Computed values

According to EV93, M'-type yttrium tantalate has a calculated smallest direct gap of 4.712 eV. When YTaO4 (C2/c) is measured, the optical gap is 5.0 eV (single crystal, absorption edge from Tauc plots of polarized transmittance).

According to M06-SX, tetragonal Al3NAs2 (I-4m2) (uniaxial [110] strain of +1.5%, laterally clamped) has a calculated smallest direct gap of 1.196 eV.

At the AK13 level, hexagonal BaZnOS (barium zinc oxysulfide) (P63mc) shows a calculated smallest direct gap of 3.630 eV.

At the HSE06@PBE level, vacancy-ordered double perovskite Rb2PdBr6 (Fm-3m) shows a calculated smallest direct gap of 1.465 eV.

At the HISS level, trigonal Sn2HfS2Se4 (P3m1) shows a calculated smallest direct gap of 1.964 eV.

According to WC, trigonal Al4InBP6 (P3m1) has a calculated smallest direct gap of 0.391 eV.

At the QSGW level, tetragonal Bi2Mg2Sr (I4/mmm) (biaxially strained by -2% in the (001) plane) shows a calculated smallest direct gap of 0.938 eV.

According to r2SCAN-L, trigonal PtZrS2Se2 (P3m1) (using the TiPtS2Se2 cell parameters) has a calculated smallest direct gap of 1.054 eV.

At the MVS level, B3P2N (P3m1) shows a calculated smallest direct gap of 1.262 eV.

At the HSE06 level, hexagonal Zn3S2Se (P63mc) shows a calculated smallest direct gap of 2.772 eV.

At the HSE06 level, monoclinic ordered Mg0.25Hg0.75S0.25Se0.5Te0.25 (Cm) (biaxially strained by +2.4% in the (100) plane) shows a calculated smallest direct gap of 0.650 eV, an energy relative to the unstrained cell of 8.903 meV/atom and a mean in-plane stress, positive in tension of 2.033 GPa.

At the GW (G0W0 from r2SCAN) level, MgS2 (Pa-3) (+2% biaxial strain in the (001) plane) shows a calculated smallest direct gap of 4.470 eV.